| compound | symmetry | case | measured | functional | shear modulus [GPa] | Young's modulus [GPa] |
|---|---|---|---|---|---|---|
| AlB2-type magnesium diboride | P6/mmm, hexagonal | - | shear modulus = 115.6 GPa (polycrystal, 295 K, resonant ultrasound spectroscopy), Young's modulus = 272.5 GPa (ceramic, resonant ultrasound spectroscopy) | DFT (PBE) | 118 | 280 |
| tetragonal YRe2Os2B4 | P-4, tetragonal | - | - | DFT (PBE) | 78 | 213 |
| orthorhombic Sm2MnN3 | Immm, orthorhombic | - | - | DFT (PBE) | 100 | 247 |
| orthorhombic RbNaTe3 | Cmc21, orthorhombic | - | - | r2SCAN+rVV10 | 7 | 18 |
| tetragonal Cu3B4S8 | P-4, tetragonal | - | - | DFT (PBE) | 54 | 137 |
| GdCoGe3 | I4mm | - | - | r2SCAN meta-GGA | 55.6 | 142 |
| monoclinic Au5Hg2P6 | C2/m, monoclinic | - | - | r2SCAN+rVV10 | 28 | 76 |
| hexagonal LiLuCl2 | P63/mmc, hexagonal | treated as non-magnetic | - | r2SCAN meta-GGA | 30 | 72 |
| hexagonal thallium(I) orthoborate (Tl3BO3) | P63/m, hexagonal | - | - | r2SCAN+rVV10 | 14 | 36 |
| γ′-Fe3PtN | - | - | - | r2SCAN meta-GGA | 73 | 197 |
| B2 ScCd | Pm-3m | - | - | r2SCAN meta-GGA | 37 | 94 |
| α-lanthanum metaborate | - | - | - | r2SCAN+rVV10 | 58 | 152 |
| MoAlB MAB phase | - | - | shear modulus = 151.2 GPa (layered orthorhombic MoAlB, ceramic, 300 K, resonant ultrasound spectroscopy), Young's modulus = 372.9 GPa (layered orthorhombic MoAlB, ceramic, 300 K, resonant ultrasound spectroscopy) | r2SCAN meta-GGA | 154.5 | 377 |
| CrAsO4 | P-421m | - | - | r2SCAN+U | 131 | 330 |
| hexagonal LaAgAu | P-62m, hexagonal | - | - | r2SCAN meta-GGA | 23 | 64 |
| tetragonal Zr2PdIn8 | P4/mmm, tetragonal | treated as non-magnetic | - | r2SCAN meta-GGA | 26 | 70 |